Simulation summary

Q: What does PBE give for HfZrNbN3 (P21/m)?
A: The V/N is 12 Å3/atom.

Task: estimate the CHGNet 0.3.0 (machine-learned potential) result for Ga₅As₄Sb (Imm2).
Answer: V/N 25 Å3/atom

Q: What does MACE-MPA-0 (machine-learned potential) give for Zr₃NbTi₄Si₈ (Pmm2)?
A: The V/N is 16 Å3/atom.

Task: estimate the SevenNet-l3i5 (machine-learned potential) result for ScLaInAlO₆ (R3).
Answer: V/N 12 Å3/atom

Q: What does PET-MAD-S 1.6 (machine-learned potential) give for TaWC₂ (P3m1)?
A: The V/N is 13 Å3/atom.

Q: What does PET-OMat-S+D3(BJ) (machine-learned potential) give for Ca2TiGeN4 (I-4) (-1% biaxial strain in the (001) plane)?
A: The V/N is 14 Å3/atom.

Task: estimate the PBE result for Ca₂ZrFeO₆ (Fm3̄m).
Answer: V/N 12 Å3/atom

Task: estimate the PBE result for NbWO₄ (I4̄m2) ((001) in-plane biaxial strain of +1.6%).
Answer: V/N 12 Å3/atom

Q: What does PBE give for In3PAs2 (Imm2)?
A: The V/N is 29 Å3/atom.

Q: What does PBEsol give for PdNiSi₂ (Pmc2₁)?
A: The V/N is 13 Å3/atom.

Task: estimate the PBEsol result for InGa₂As₃ (Pm) (ordering with Pm symmetry, 50% of pairs unlike).
Answer: V/N 24 Å3/atom

Q: What does PBE give for Pt3Li3Sn2 (Pmm2)?
A: The V/N is 16 Å3/atom.

As measured, unstrained NiSi2 (Fm-3m) has a volume of 13.17 Å³/atom (diffraction).
Q: What does PBE give for NiSi₂ (Fm3̄m) (uniaxially strained by -2% along [111])?
A: The V/N is 13 Å3/atom.

Task: estimate the LDA result for K₄PbI₆ (Pbam).
Answer: V/N 38 Å3/atom

In experiments on TiO2 (P42/mnm), the volume is 10.41 Å³/atom (diffraction).
Task: estimate the SevenNet-l3i5+D3(BJ) (machine-learned potential) result for TiO₂-II.
Answer: V/N 10 Å3/atom

Experiment gives LiNbO3 (R3c) a volume of 10.62 Å³/atom (293 K, diffraction).
Task: estimate the PET-OMAD-S (machine-learned potential) result for LiNbO₃ (Cmcm).
Answer: V/N 14 Å3/atom